compound	symmetry	case	theory	remark	result	measured
beta-elemental tin	I41/amd, tetragonal	-	CHGNet 0.3.0 (machine-learned potential)	-	volume 30 Å³/atom	volume = 27.06 Å³/atom (298 K, diffraction)
BAlAsSb	Pmm2, orthorhombic	-	GGA-PBEsol	-	volume 21 Å³/atom	-
15R-carborundum	-	-1% equibiaxial strain in (0001)	r²SCAN	without LO-TO splitting	top optical phonon 956 cm-1	unstrained SiC (15R, R3m): highest zone-centre phonon = 965 cm⁻¹ (Raman)
Be3HgS2Se2	Pmm2, orthorhombic	-2% equibiaxial strain in (010)	GGA-PBEsol	doubtful	hole mass (harmonic mean over directions) 0.435 m_e	-